Calculated properties

## Mg2CdZnTe4 (P3m1), ordering with P3m1 symmetry, 10% of pairs unlike
PBEsol results
cell volume per atom: 32 Å³/atom

## Al2AsSb (P-4m2)
PBE+D3(BJ) results
cell volume per atom: 26 Å³/atom

## SnSi3C2Ge2 (Pm)
r2SCAN results
cell volume per atom: 17 Å³/atom

## Sn2CGe (Pmn21)
PBEsol results
cell volume per atom: 21 Å³/atom

## PbCu2O3 (Cmmm)
PBEsol results
cell volume per atom: 13 Å³/atom

## Hf3ZrTi2N6 (P-1), (001) biaxial strain, ε = +0.8%
PET-OMat-S (machine-learned potential) results
cell volume per atom: 11 Å³/atom

## Pt3SSe5 (P3m1), +1% biaxial strain in the (0001) plane
PBE+D3(BJ) results
cell volume per atom: 19 Å³/atom

## D03 triiron aluminide
SCAN results
remark: doubtful
cell volume per atom: 12 Å³/atom

## WGe2SiO8 (Immm), (001) biaxial strain, ε = +1.2%
PBE results
cell volume per atom: 10 Å³/atom

## PbSi7C8 (P3m1), at 4 GPa
MACE-MPA-0+D3(BJ) (machine-learned potential) results
cell volume per atom: 11 Å³/atom

## Hg3Bi2 (Pn-3m)
LDA results
cell volume per atom: 32 Å³/atom

## VSe (vanadium(II) selenide) (Cmcm)
MACE-MPA-0 (machine-learned potential) results
remark: doubtful: it relaxed to a cell whose proportions differ from the given one's by over 8%
cell volume per atom: 18 Å³/atom
expt.: VSe (P63/mmc): volume = 16.59 Å³/atom (diffraction)

## CsRbCoF4 (Pnma)
PBE+U results
cell volume per atom: 22 Å³/atom

## spinel CuCrTiS4 (Imma), (100) biaxial strain, ε = +1%
MACE-MPA-0 (machine-learned potential) results
cell volume per atom: 18 Å³/atom

## Na5LiS6 (Amm2)
SevenNet-0+D3(BJ) (machine-learned potential) results
cell volume per atom: 20 Å³/atom

## BaZnPF (P4/nmm)
LAK results
cell volume per atom: 21 Å³/atom
expt.: volume = 20.42 Å³/atom (293 K, diffraction)

## NiMn (P4/mmm), -1.5% uniaxial strain along [001]
MEAM (force field) results
cell volume per atom: 12 Å³/atom
expt.: unstrained NiMn (P4/mmm): volume = 11.89 Å³/atom (diffraction)

## Au4PdIn2Sn (Pmm2)
PBE results
cell volume per atom: 21 Å³/atom

## PbHgSeTe (P63mc), (0001) biaxial strain, ε = +1.6%
PBE+D3(BJ) results
cell volume per atom: 36 Å³/atom

## Br2Cl3F3 (Cm), +2.25% biaxial strain in the (001) plane
LDA results
remark: doubtful: it relaxed to a cell whose proportions differ from the given one's by over 8%
cell volume per atom: 20 Å³/atom

## MgCdF4 (Cmmm), (010) biaxial strain, ε = +3%
LDA results
cell volume per atom: 13 Å³/atom

## GeSi3 (P-4m2)
MS2 results
cell volume per atom: 21 Å³/atom

## Bi3Pb (Cm)
AM05 results
cell volume per atom: 34 Å³/atom

## Cu2InAlO4 (P-3m1)
PBE+D3 results
cell volume per atom: 12 Å³/atom

## SbB7N8 (Cm), uniaxial strain ε = +1.5% along [010]
GFN1-xTB (tight binding) results
cell volume per atom: 11 Å³/atom

## GaAlSb2 (P-4m2), under 4 GPa pressure
BLYP results
cell volume per atom: 29 Å³/atom

## Ba2ZrTiO6 (Fm-3m)
LDA results
cell volume per atom: 13 Å³/atom

## In3Ga3NAs5 (Pm)
PBEsol results
cell volume per atom: 23 Å³/atom

## TiPtSi2 (Pmn21)
PET-OMAD-S (machine-learned potential) results
cell volume per atom: 14 Å³/atom

## La3In4Cl (I4/mcm), -4.5% biaxial strain in the (100) plane
PET-OMat-S (machine-learned potential) results
cell volume per atom: 27 Å³/atom

## InAlP2 (Pmn21)
PBEsol results
cell volume per atom: 23 Å³/atom

## zincblende SiGe (F-43m)
WC results
cell volume per atom: 21 Å³/atom